Simulation summary

| compound | symmetry | system | method | remark | mean atomic volume [Å^3/atom] | lab value |
|---|---|---|---|---|---|---|
| Fe7Sn7F34 | C2/m | - | HSE06 | not the ground state | 15 | - |
| V5CuCo4 | No. 123 | - | PET-OMat-S (machine-learned potential) | - | 12 | - |
| cubic In2Ge2O7 | - | +1.2% uniaxial deformation along [110] | HSE06 | - | 10 | unstrained In2Ge2O7 (C2/m): volume = 12.54 Å³/atom (diffraction) |
| NpGa6 | P4/mmm | - | PBEsol | - | 29 | - |
| powellite (CaMoO4) | - | 4 GPa | PET-OMat-S (machine-learned potential) | - | 13 | CaMoO4 (I41/a) at ambient pressure: volume = 12.98 Å³/atom (diffraction) |
| Tl4F3Br | No. 47 | - | HSE06 | - | 27 | - |
| Fe5IrSi2 | P-4m2 | - | SOGGA11 | - | 12 | - |
| BaMn2Pb2 | I4/mmm | - | r2SCAN | - | 28 | - |
| Nb5Ir | No. 65 | - | PBEsol | - | 17 | - |
| Rb3O4F | No. 139 | - | PBEsol | - | 20 | - |
| BaPb2Te3 | No. 164 | +1% biaxial strain parallel to (0001) | r2SCAN | - | 38 | - |
| Ca5Mg4Al | No. 123 | - | r2SCAN | - | 30 | - |